DFT results

As measured, CaSe (Fm-3m) has a smallest direct gap of 4.9 eV (at an unstated temperature).
Q: What does PBE+D3(BJ) give for rock-salt CaSe [Fm-3m]?
A: The calculated direct band gap is 2.957 eV.